DFT results

- SrMg₃SiN₄ in I4₁/a, no. 88: BLYP calculated band gap 2.55 eV [experiment: optical gap 3.9 eV (tetragonal, UCr4C4-type)]
- Ga₄SnS₇ in Pc, no. 7, r²SCAN-relaxed geometry: DD-RSH-CAM with spin-orbit coupling calculated least direct gap 4.00 eV [experiment: band gap 3.1 eV]